Calculated properties

Q: What does HSE06 give for 21H-silicon carbide [P3m1, no. 156] ((0001) in-plane biaxial strain of -1%)?
A: The lattice parameter along the a axis is 3.043 Å, the cell parameter along the c axis is 52.88 Å, the density is 3.297 g/cm3, the nearest-neighbor distance averaged over all atoms is 1.868 Å, the min. C–1NN distance is 1.867 Å and the maximum distance from C to its first-shell neighbors is 1.887 Å.
When unstrained SiC (α (6H), P63mc) is measured, the density is 3.2 g/cm³. When unstrained SiC (α, 19-layer, P3m1) is measured, a = 3.073, c = 47.75 Å.

Task: estimate the r2SCAN result for Ga4NP2As [Cm, no. 8] (+3% axial strain in the [001] direction).
Answer: lattice parameter along the a axis 12.24 Å, length of lattice vector b 3.703 Å, cell parameter along the c axis 6.661 Å, density 4.803 g/cm3, nearest-neighbor distance averaged over all atoms 2.189 Å and min. N–1NN distance 1.981 Å

Q: What does r2SCAN give for RuRh [P-3m1]?
A: The lattice parameter along the a axis is 2.708 Å, the cell parameter along the c axis is 17.23 Å, the density is 12.38 g/cm3, the nearest-neighbor distance averaged over all atoms is 2.644 Å, the min. Ru–1NN distance is 2.622 Å and the maximum distance from Ru to its first-shell neighbors is 2.708 Å.

Q: What does HSE06+D3 give for C26H10F2N4S2 [P-1, no. 2] (at 2 GPa)?
A: The lattice parameter along the a axis is 6.794 Å, the length of lattice vector b is 7.593 Å, the cell parameter along the c axis is 8.833 Å, the density is 1.776 g/cm3, the nearest-neighbor distance averaged over all atoms is 1.215 Å and the min. H–1NN distance is 1.077 Å.
When C26H10F2N4S2 (P-1) is measured, a = 7.161, b = 7.949, c = 9.108 Å (on the paper's own axes).

Task: estimate the rVV10 result for C2H9N4O4P [Cc, no. 9].
Answer: lattice parameter along the a axis 6.641 Å, length of lattice vector b 6.699 Å, cell parameter along the c axis 16.38 Å, density 1.688 g/cm3, nearest-neighbor distance averaged over all atoms 1.153 Å and ∠(a, c) of the conventional cell 96.37 °
Measurements on it find a = 6.699, b = 6.842, c = 16.354 Å (single crystal, 293 K, single-crystal X-ray diffraction, on the paper's own axes).

Q: What does PBEsol give for the lanthanum neodymium tin oxide LaNd2SnO [P4/mmm, no. 123] ((001) in-plane biaxial strain of -1%)?
A: The lattice parameter along the a axis is 4.811 Å, the cell parameter along the c axis is 5.022 Å, the density is 8.031 g/cm3, the nearest-neighbor distance averaged over all atoms is 2.626 Å, the min. O–1NN distance is 2.405 Å and the maximum distance from O to its first-shell neighbors is 2.511 Å.

Task: estimate the r²SCAN+D3(BJ) result for SnPtSSe3 [P3m1, no. 156].
Answer: lattice parameter along the a axis 3.723 Å, cell parameter along the c axis 11.45 Å, density 7.041 g/cm3, nearest-neighbor distance averaged over all atoms 2.572 Å, min. Pt–1NN distance 2.442 Å and maximum distance from Pt to its first-shell neighbors 2.501 Å

Q: What does PBEsol give for Hf3V2C4N [R3m, no. 160]?
A: The lattice parameter along the a axis is 3.143 Å, the cell parameter along the c axis is 37.65 Å, the density is 10.81 g/cm3 and the nearest-neighbor distance averaged over all atoms is 2.185 Å.

Task: estimate the r2SCAN result for ordered In0.5Al0.5P0.75Sb0.25 [R3m, no. 160].
Answer: lattice parameter along the a axis 4.115 Å, cell parameter along the c axis 40.94 Å, density 4.134 g/cm3, nearest-neighbor distance averaged over all atoms 2.482 Å, min. P–1NN distance 2.358 Å and maximum distance from P to its first-shell neighbors 2.571 Å

Q: What does r2SCAN give for Mg2Pt4AlGa3 [Fmm2]?
A: The lattice parameter along the a axis is 8.093 Å, the length of lattice vector b is 8.577 Å, the cell parameter along the c axis is 19.21 Å, the density is 10.61 g/cm3 and the nearest-neighbor distance averaged over all atoms is 2.583 Å.

Q: What does r2SCAN give for ordered In0.2Ga0.6Al0.2Sb [Cm, no. 8] (+3% axial strain in the [1-100] direction)?
A: The lattice parameter along the a axis is 7.855 Å, the length of lattice vector b is 4.370 Å, the cell parameter along the c axis is 18.12 Å, the density is 5.187 g/cm3, the nearest-neighbor distance averaged over all atoms is 2.678 Å and the min. In–1NN distance is 2.777 Å.

Task: estimate the PBEsol result for intermetallic Au8Al [C2/m, no. 12].
Answer: lattice parameter along the a axis 9.505 Å, length of lattice vector b 8.643 Å, cell parameter along the c axis 4.129 Å, density 17.38 g/cm3, nearest-neighbor distance averaged over all atoms 2.814 Å and ∠(a, c) of the conventional cell 115.4 °